Q: What does DFT-r2SCAN give for Zn2Cd4SeS3Te2 [C2, #5]?
A: The energy of formation is -0.71 eV/atom.

Q: What does DFT-PBEsol give for Na2SiS3 [Cmc21, #36] (remark: without LO-TO splitting)?
A: The top optical phonon is 570 cm-1.

Q: What does DD-r2SCANH give for ZnI2 [P-3m1, #164]?
A: The calculated band gap is 3.56 eV.
As measured, ZnI2 (I41/acd) has a band gap of 4.75 eV.

Task: estimate the OFR2 result for ZnHf [P4/mmm, #123].
Answer: volume 17.2 Å³/atom

Task: estimate the DFT-r2SCAN result for ZnCdSi2SbP3 [P1, #1] (at a pressure of 2 GPa).
Answer: lowest optical phonon at the zone centre (negative if imaginary) 69.45 cm⁻¹

Q: What does DFT-PBEsol give for AlAu2Ce [Fm-3m, #225]?
A: The volume is 20.3 Å³/atom.

Task: estimate the WC result for NaZn2GaO4 [I-42m].
Answer: elastic constant C33 97.23 GPa, elastic constant C44 62.54 GPa, highest zone-centre vibration of the computed cell 626.6 cm⁻¹, Poisson's ratio (Hill average) 0.377, longitudinal speed of sound in a polycrystal 5.387 km/s and transverse speed of sound in a polycrystal 2.392 km/s

Task: estimate the HSE03+SOC result for NiMoTi2 [P4/mmm, #123].
Answer: volume 14.6 Å³/atom

Task: estimate the DFT-r2SCAN result for Mo2ZrO8 [C2/c, #15] (-2.4% [010] uniaxial strain).
Answer: calculated smallest direct gap 3.389 eV

Q: What does GW (G₀W₀@r2SCAN) give for rock-salt CdS (+0.5% [110] uniaxial strain)?
A: The calculated smallest direct gap is 2.709 eV.
In experiments on unstrained CdS (P63mc), the band gap is 2.42 eV.

Q: What does DFT (LDA) give for Ru2NbTi [Fm-3m, #225]?
A: The bulk modulus is 259 GPa.

Task: estimate the PET-OMat-S (machine-learned potential) result for Ni2RuMgC [P4/mmm, #123] (remark: without LO-TO splitting).
Answer: top optical phonon 538 cm-1

Task: estimate the TASK result for Co2RuScC [P4/mmm, #123] (ε_biax = +2% in the (001) plane).
Answer: calculated band gap 0.00 eV

Q: What does HISS+SOC give for MgB2GeO6 [R-3, #148] (ε_biax = +1.5% in the (11-20) plane)?
A: The calculated smallest direct gap is 7.677 eV.

Q: What does HISS give for HfIn2ZnO6 [R3, #146]?
A: The calculated smallest direct gap is 4.977 eV.

Task: estimate the DFT-PBEsol result for InCr2B [P63/mmc, #194].
Answer: volume 12.6 Å³/atom